Computed values

[LAK] BaPbV₂Se₆ [#187]: density of states within about 0.2 eV of the Fermi level = 0.425 states/eV per atom, spin polarisation near the Fermi level = 93.11 %, largest spin moment on one atom = 1.584 μB
[r²SCAN] ordered PtS₀.₇₅Se₁.₂₅ [#156]: density of states within about 0.4 eV of the Fermi level = 0.166 states/eV per atom
[r²SCAN] Bi₂TiAlO₆ [#123], under 6 GPa: lattice constant a = 3.830 Å, lattice constant c = 7.625 Å, density = 8.741 g/cm³, mean distance to the nearest neighbour = 2.037 Å, shortest distance from Al to its first shell of neighbours = 1.850 Å, longest distance from Al to its first shell of neighbours = 1.915 Å
[r²SCAN] HfZr₂N₃ [#164], biaxial ε_∥ = -3%, (0001) plane: density of states within about 0.2 eV of the Fermi level = 0.281 states/eV per atom
[LDA+SOC] CdI2-type SnSe₂, biaxial ε_∥ = -2%, (0001) plane: energy relative to the unstrained cell = 7.477 meV/atom, mean in-plane stress, positive in tension = -2.513 GPa
[HSE03] YNbO₄ [#115]: theoretical band gap = 2.8 eV [measured: YNbO4 (C2/c): optical gap 4.4 eV (at an unstated temperature, from Tauc plots of transmittance, on a single crystal)]
[EAM (force field)] FeCoPtNi [Pmmm], -2% uniaxial strain along [010]: volume = 12 Å³ per atom
[PBE] beta-Sn₃N₄ [#176] (remark: doubtful: it includes the strain energy of another functional's geometry): energy of formation = 0.3 eV per atom
[LDA] Be₂Hf₂AlSb [#187], biaxial ε_∥ = +1.6%, (0001) plane: strain normal to the (0001) plane = -1.540 %
[EAM (force field)] Fe₂PtPd [#47]: bulk modulus = 187 GPa
[PBEsol] ordered Ta₀.₅Nb₀.₅Co₃ [#123], biaxial ε_∥ = +2.4%, (100) plane: density of states within about 0.2 eV of the Fermi level = 1.096 states/eV per atom
[PBEsol] Cd₃ZnS₃Se [#6], +1.5% uniaxial deformation along [010]: mean electron mass = 0.11 electron masses
[rev-vdW-DF2] ordered GeS₀.₂₅Se₀.₇₅ [#6], (001) biaxial strain, ε_∥ = -2.4%, ε_⊥ = 0 (remark: doubtful: the gap is so narrow that the bands may be inverted): mean electron mass = 0.20 electron masses
[PBEsol] MgCd3Zn4O8 [Cm]: volume = 13 Å³ per atom
[PBEsol] SnSi4C5 [Cm], +1% uniaxial strain along [010]: longest distance from C to its first shell of neighbours = 2.154 Å, mean transverse strain = -0.170 %
[PBE] VMoC₂ [#123]: volume = 10 Å³ per atom